Calculations on the lithium sodium aluminum sulfide LiNaAl2S4 [I-4, #82] with evGW@r2SCAN yield a calculated band gap of 6.29 eV. Calculations on epsilon-tetramanganese nitride (under 6 GPa) with r2SCAN yield a lowest optical phonon at the zone centre (negative if imaginary) of 169.1 cm⁻¹. With r2SCAN, we obtain for CaPdO3 [Cmcm] a volume of 11.3 Å³/atom. With revTPSS, we obtain for Sc2SiTe [R3m] (on the lattice of Sc2GeTe) a density of states within about 0.2 eV of the Fermi level of 0.319 states/eV per atom and a mean Fermi velocity of 4.068 10⁵ m/s. With PBEsol, we obtain for In2Al4P5Sb [P3m1, #156] a bulk modulus of 72 GPa. With PET-OMat-S (machine-learned potential), we obtain for the zirconium gallium germanide Zr6GaGe [P-6m2, #187] a formation energy of -0.34 eV/atom. Calculations on Pt4Si5Ge3 [P-43m, #215] with r2SCAN yield a volume of 16.8 Å³/atom. With PBEsol, we obtain for the Rh-Ni-Zn compound RhNiZn2 [Fm-3m, #225] an electron-phonon coupling constant λ of 0.077 and an electrons' mean free path at 300 K of 35.45 nm. With PET-OMAD-S (machine-learned potential), we obtain for the vanadium gold tin carbide V4AuSnC2 [P-6m2, #187] a formation energy of -0.43 eV/atom. With PBEsol, we obtain for ZnMoO4 [P21/c] (remark: doubtful: the cell may not be fully relaxed) a volume of 26.0 Å³/atom. In experiments on ZnMoO4 (P-1), the volume is 14.27 Å³/atom (diffraction). With HISS, we obtain for MoRh2 [Cmcm] a density of states within about 0.2 eV of the Fermi level of 0.572 states/eV per atom. Calculations on Ti3Mo2Si2C7 [R3m, #160] (under biaxial strain of -2.25% in the (0001) plane) with HSE06 yield a volume of 11.7 Å³/atom. With PBEsol, we obtain for the Ba-Ca-Au-Ag compound BaCaAuAg [Amm2, #38] a formation energy of -0.47 eV/atom. Calculations on KNa4CuO2Se [P4/mmm] (-1.5% uniaxial strain along [001]) with LDA yield a volume of 19.4 Å³/atom. Calculations on the cesium lead selenide CsPbSe3 [P-1, #2] with r2SCAN (remark: doubtful: two programs disagree under PBEsol) yield an electron effective mass of 0.45 m_e. Calculations on B2 ruthenium aluminide [Pm-3m, #221] ([001] axis strained by -3.6%, remaining dimensions unchanged) with rev-vdW-DF2 yield a density of states within about 0.2 eV of the Fermi level of 0.749 states/eV per atom, a mean Fermi velocity of 5.807 10⁵ m/s, a Drude plasma energy (mean over directions) of 8.050 eV, a Drude plasma energy (in the basal plane) of 7.993 eV, a Drude plasma energy (along c) of 8.162 eV and a resistivity times mean free path, ρλ (mean over directions) of 5.457 10⁻¹⁶ Ω m². With r2SCAN, we obtain for the rubidium gold carbide RbAuC2 [P4/mmm, #123] (-1.5% strain applied along the [001] axis) (remark: without LO-TO splitting) a highest zone-center phonon of 2077 cm-1. As measured, unstrained RbAuC2 (P4/mmm) has a highest zone-centre phonon of 1991 cm⁻¹ (powder, Raman). With rVV10, we obtain for Sn2Sb2Te5 [P-3m1] a volume of 34.0 Å³/atom. Calculations on CuAl3P2Se2 [P-4m2, #115] (biaxially strained by +2% in the (001) plane, cell otherwise fixed) with r2SCAN (remark: doubtful) yield a mean electronic relative permittivity of 7.201 and a long-wavelength refractive index (mean over directions) of 2.683. Calculations on Rb2TiBr6 [Fm-3m] with HSE06 yield a calculated band gap of 2.66 eV. With r2SCAN, we obtain for Ga3Al2P4N [R3m, #160] a formation energy of -0.47 eV/atom. Calculations on ScHfRuNi [F-43m] with r2SCAN+rVV10 yield a density of states within about 0.2 eV of the Fermi level of 0.652 states/eV per atom and a mean Fermi velocity of 4.636 10⁵ m/s. Calculations on Sn4Zn2S3Se3 [P3m1, #156] with r2SCAN (remark: without LO-TO splitting) yield a highest zone-center phonon of 330 cm-1. With DSH+SOC, we obtain for NaAcSbH [P-6m2, #187] (+2% strain applied along the [0001] axis) a calculated band gap of 1.47 eV.